Computed values

Task: estimate the DFT-r2SCAN result for half-Heusler SnCuMg.
Answer: G 39 GPa and E-modulus 100 GPa

Task: estimate the DFT-HSE06 result for monoclinic Ho2SrTe4 (P2/m, #10) (remark: 4f levels left out).
Answer: calculated lowest direct bandgap 1.26 eV and calculated E_g (with SOC) 0.98 eV

Task: estimate the DFT-HSE06 result for Fe2AlVO6 (R3).
Answer: calculated E_gap 1.97 eV

Task: estimate the DFT-r2SCAN result for tetragonal NiHgNa4O3 (P4/mmm, #123).
Answer: highest magnetic moment on any atom 1.37 μB, volume magnetization μ_0M 0.00 T and energy advantage of parallel spin alignment over the best alternative arrangement -9 meV per magnetic atom

Q: What does DFT-r2SCAN give for monoclinic Ni5CoSi4 (P2_1/m, #11)?
A: The volume per atom is 11.5 Å^3/atom.

Task: estimate the DFT-HSE06 result for Cr2Se2S (Pna21).
Answer: calculated E_gap 0.87 eV

Q: What does r2SCAN+U give for tetragonal MnYSr2O5 (P-42m, #111)?
A: The E_form is -2.95 eV per atom.

Task: estimate the r2SCAN+rVV10 result for monoclinic SnN2O6 (P2_1/m, #11).
Answer: calculated E_gap 2.23 eV

Task: estimate the r2SCAN+rVV10 result for KTlGe2Te3 (P213).
Answer: net magnetic moment μ 0.00 Bohr magnetons per atom

Task: estimate the G₀W₀@HSE06 with spin-orbit coupling result for GeSb4Te6S (P-3m1).
Answer: signed inversion gap at the G0W0 level (negative when bands are inverted) 0.07 eV, classification margin from one-shot GW 0.07 eV and persistent inversion energy in the single-shot GW approximation 0.07 eV

Q: What does r2SCAN+U give for monoclinic MoV2O5 (P2/c, #13)?
A: The volume per atom is 10.9 Å^3/atom.

Q: What does DFT-r2SCAN give for hexagonal Fe6MoTa2 (P6_3mc, #186)?
A: The volume per atom is 13.3 Å^3/atom.

Task: estimate the DFT-r2SCAN result for TiTaFe4Ge2 (P4/mmm).
Answer: highest magnetic moment on any atom 1.52 μB, volume magnetization μ_0M 0.00 T, magnitude of the spin polarisation P at the Fermi energy 0.00 % and energy advantage of parallel spin alignment over the best alternative arrangement -88 meV per magnetic atom

Q: What does DFT-r2SCAN give for orthorhombic TiNi2Si2Bi (Pmmm, #47)?
A: The volume per atom is 15.8 Å^3/atom.

Q: What does DFT-HSE06 give for naphthalene (C10H8)?
A: The calculated E_gap is 3.83 eV.
As measured, C10H8 (P21/c) has a band gap of 5.0 eV (lower end of the quoted range of measured gaps).

Q: What does DFT-r2SCAN give for a (101) slab of orthorhombic Ni4CoFe (Pmmm, #47)?
A: The γ_surf is 2.22 J/m².